First-principles data

Compound, Symmetry, System, Theory, Remark, Volume per atom [A^3/atom], experiment
aluminium sulphide (Al2S3), #109, -, r2SCAN meta-GGA, -, 23.9, -
Te2P2Se, #166, -, rev-vdW-DF2, -, 24.3, -
LaHgHfSb3, P21/m, -, r2SCAN meta-GGA, -, 27.7, -
La2HfZrO7, #8, at 15 GPa, PET-MAD-S 1.6 (machine-learned potential), -, 12.5, -
FeGa2S4, P-3m1, -, rVV10, -, 19.3, volume = 19.91 Å³/atom (diffraction)
Sc3Au, #223, -, r2SCAN meta-GGA, -, 20.8, -
TiRhAl2, #99, -, DFT (PBEsol), -, 14.6, -
InAlSn2, P4/mmm, -, PET-OMAD-S (machine-learned potential), doubtful: it relaxed to a cell whose proportions differ from the given one's by over 8%, 23.8, -
L10 CoFe, #123, -, HSE06 hybrid DFT, doubtful, 13.1, CoFe (Pm-3m): volume = 11.66 Å³/atom (diffraction)
antifluorite magnesium silicide, -, -, LAK, -, 21.0, volume = 21.34 Å³/atom (diffraction)
Hf4AuC2As, #187, -, r2SCAN-L, -, 16.1, -
In5P2As2Sb, #8, "ε_[100] = +0.8%, uniaxial", HISS+SOC, -, 28.0, -
TaNb3Mo4, #47, -, HISS, -, 16.4, -
Pb2CdSnTe4, #99, -, PET-OMat-S (machine-learned potential), -, 33.3, -
TaWAl2, #6, -, HSE03, -, 15.9, -
Pd3In, #221, -, DFT (PBEsol), -, 15.6, -